First-principles data

Sc₂Ge₂S₅ (P3̄m1, No. 164) by DFT (LDA) => bulk modulus 54 GPa
HfTiN2 (P4/mmm), on the lattice of HfZrN2 by DFT (r2SCAN) => bulk modulus 182 GPa
MgAl₂ (Fd3̄m, No. 227) by PET-OMAD-S (machine-learned potential) => bulk modulus 64 GPa
Ba2FeNbO6 (P4/mmm) by CHGNet 0.3.0 (machine-learned potential) => bulk modulus 130 GPa
KLaV₂O₆ (P4/mmm, No. 123) by MACE-MPA-0 (machine-learned potential) => bulk modulus 172 GPa
CdHgZnTe3 (P3m1) by DFT (PBE) => bulk modulus 36 GPa
Ge₃CO₈ (C2, No. 5) by SevenNet-0+D3(BJ) (machine-learned potential) => bulk modulus 34 GPa
ordered In₀.₇₅Ga₀.₁₂₅Al₀.₁₂₅P (Pm, No. 6) by PET-OMAD-S (machine-learned potential) => bulk modulus 69 GPa
ordered HgS₀.₆Se₀.₄ (I4̄m2, No. 119) by DFT (LDA) => bulk modulus 62 GPa
W₃HfO₈ (P2/m, No. 10) by PET-OMAD-S (machine-learned potential) => bulk modulus 256 GPa
L12 TaCo3 (Pm-3m) by PET-OMat-S (machine-learned potential) => bulk modulus 225 GPa
LiYS2 (R-3m) by DFT (PBE) => bulk modulus 49 GPa
zincblende aluminium phosphide (F4̄3m, No. 216) by GFN1-xTB (tight binding) => bulk modulus 71 GPa; vs observed: bulk modulus = 95 GPa
HfGe4SiN8 (C2/m) by PET-OMat-S (machine-learned potential) => bulk modulus 202 GPa
B1 magnesia by PW91 => bulk modulus 139 GPa; vs observed: bulk modulus = 160 GPa (cubic)
alpha-Sn (Fd-3m) by DFT (r2SCAN) => bulk modulus 43 GPa; vs observed: bulk modulus = 42.6 GPa (α (diamond cubic))
half-Heusler ScPdSb (F-43m) by DFT (LDA) => bulk modulus 120 GPa
CdO (Fm-3m) by PW91 => bulk modulus 133 GPa; vs observed: bulk modulus = 148 GPa (monteponite, 298 K, isothermal, K' fixed at 4)
Cs2PbSnBr6 (P4/m) by PET-OMat-S+D3(BJ) (machine-learned potential) => bulk modulus 21 GPa
Sr₂AlMnO₅F (Pmmm, No. 47) by MACE-MPA-0 (machine-learned potential) (remark: not the ground state) => bulk modulus 132 GPa
bcc iron by DFT (LDA) => bulk modulus 254 GPa; vs observed: bulk modulus = 164 GPa (alpha (bcc), powder, 298 K, X-ray diffraction in diamond anvil cell)
ordered CsO₃I₀.₅Br₀.₅ (Cm, No. 8) by revPBE+D3(BJ) => bulk modulus 21 GPa
MgZrN₂ (R3̄m, No. 166) by WC => bulk modulus 183 GPa
ordered Sn₀.₀₆₂₅Ge₀.₀₆₂₅Si₀.₈₇₅ (P4̄m2, No. 115) by SevenNet-l3i5 (machine-learned potential) => bulk modulus 82 GPa
CdCu3S3Se (Amm2) by DFT (PBE) => bulk modulus 67 GPa
ordered Cs₀.₅Rb₀.₅H (P4/mmm, No. 123) by PET-OMat-S (machine-learned potential) => bulk modulus 12 GPa
YPtMg (P6̄2m, No. 189) by PET-OMat-S (machine-learned potential) => bulk modulus 83 GPa
WTiN (Pmn2₁, No. 31) by PET-OMat-S (machine-learned potential) => bulk modulus 259 GPa
SnGe7Si4 (Cm) by MACE-MPA-0 (machine-learned potential) => bulk modulus 73 GPa
In₄Ga₂NAs₅ (C2, No. 5) by PET-OMat-S (machine-learned potential) => bulk modulus 58 GPa
ordered InP₀.₆Sb₀.₄ (I4̄m2, No. 119) by DFT (PBEsol) => bulk modulus 55 GPa
GdPt₂AgZn₂ (Imm2, No. 44) by PET-OMat-S (machine-learned potential) => bulk modulus 113 GPa